Computed values

orthorhombic In₃AlNSb₃ (No. 38), +4.5% shear strain between [010] and [001]
functional: LDA
density of states within about 0.2 eV of the Fermi level: 0.261 states/eV per atom
energy relative to the unstrained cell: 4.070 meV/atom
shear stress: 1.096 GPa

delafossite copper gallium oxide (No. 166), at 7.5 GPa
functional: r2SCANh
calculated band gap: 2.33 eV
experiment: CuGaO2 (R-3m) at ambient pressure: band gap = 2.55 eV (powder, optical absorption)

Cu2PS4 (I-42m), -1.2% biaxial strain in the (001) plane
functional: r2SCAN
strain normal to the (001) plane: 1.785 %

monoclinic Y₂Sc₂Se₃S (No. 6), -3% biaxial strain in the (001) plane
functional: PET-OMat-S (machine-learned potential)
energy relative to the unstrained cell: 15.26 meV/atom
mean in-plane stress, positive in tension: -3.756 GPa